Calculated properties

1. ordered Sc0.5Al0.5N (space group Pmn2_1, orthorhombic): PBE V/N 12.2 A^3/atom
2. La4HfZr2O12 (space group R-3, rhombohedral): PBEsol V/N 13.5 A^3/atom
3. SC16 GaAs: PBE V/N 22.1 A^3/atom; vs lab value: GaAs (F-43m): volume 22.59 Å³/atom (diffraction)
4. Mg3ZnTe2Se2 (space group Cmmm): PBEsol V/N 22.6 A^3/atom
5. ordered LiAl0.5Ga0.5C (space group P-4m2, tetragonal): r2SCAN+D3(BJ) V/N 9.9 A^3/atom
6. Sn4SeSO6 (space group R3m, rhombohedral): PBEsol V/N 16.7 A^3/atom
7. Pb3S2Se (space group Immm, orthorhombic): PBEsol V/N 26.6 A^3/atom
8. NbVP2 (space group Imm2, orthorhombic): PET-MAD-S 1.6 (machine-learned potential) V/N 14.6 A^3/atom
9. ilmenite-type ZnSnO3 (space group R-3): MACE-MPA-0 (machine-learned potential) V/N 11.9 A^3/atom
10. zincblende CdS: PBEsol+D3(BJ) V/N 24.4 A^3/atom; vs lab value: volume 24.81 Å³/atom (diffraction)
11. Ag (space group Fm-3m): PBE V/N 17.8 A^3/atom; vs lab value: volume 16.87 Å³/atom (diffraction)
12. SnCSi2O8 (space group C2): MACE-MPA-0 (machine-learned potential) V/N 12.6 A^3/atom
13. ZrTiNbN3 (space group Imm2): r2SCAN V/N 10.8 A^3/atom
14. Bi5SbTe9 (space group Cm, monoclinic): PET-MAD-S 1.6+D3(BJ) (machine-learned potential) V/N 34.7 A^3/atom
15. ordered Ge0.5Si0.5O2 (space group Cmmm, orthorhombic): SevenNet-0 (machine-learned potential) V/N 8.9 A^3/atom
16. Rb2Ag8Te3Se3 (space group Pmm2): PBEsol V/N 25.1 A^3/atom
17. CuNi3Al4 (space group Im-3m, cubic): LDA V/N 11.5 A^3/atom
18. rocksalt AgI: AM05 V/N 27.2 A^3/atom; vs lab value: AgI (P6mm): volume 34.45 Å³/atom (diffraction)
19. Sn3S5Se (space group R3, rhombohedral): PBE+D3(BJ) V/N 23.1 A^3/atom
20. tetragonal Fe2B: PBEsol V/N 8.7 A^3/atom; vs lab value: volume 9.24 Å³/atom (diffraction)
21. Zn3S2Se (space group R3m, rhombohedral): PBEsol V/N 20.3 A^3/atom
22. Sr3AlN3 (space group P6_3/m, hexagonal): PBEsol V/N 18.8 A^3/atom
23. Cu3Al2 (space group C2/m): PBEsol V/N 12.7 A^3/atom
24. BiSbAsPO10 (space group P1, triclinic): PBE V/N 14.2 A^3/atom
25. r-BN (space group R3m): LDA V/N 8.6 A^3/atom; vs lab value: BN (F-43m): volume 5.91 Å³/atom (diffraction)
26. 3R-MoSSe (space group R3m): SevenNet-l3i5+D3(BJ) (machine-learned potential) V/N 18.3 A^3/atom
27. PtPdCo2 (space group Pmmm, orthorhombic): MACE-MPA-0 (machine-learned potential) V/N 13.5 A^3/atom
28. Sr3ZrHf2O9 (space group Cmmm, orthorhombic): LDA V/N 13.6 A^3/atom
29. quartz-type GeO2: PET-OMAD-S (machine-learned potential) V/N 13.6 A^3/atom; vs lab value: volume 13.53 Å³/atom (diffraction)
30. IrRhPd2 (space group C2/m, monoclinic): PET-OMAD-S (machine-learned potential) V/N 14.1 A^3/atom
31. Ta3Nb3AsP5 (space group Cm, monoclinic): r2SCAN V/N 16.1 A^3/atom
32. MnBi2Te4 (space group R-3m): PBE+D3(BJ) V/N 30.5 A^3/atom; vs lab value: volume 31.69 Å³/atom (diffraction)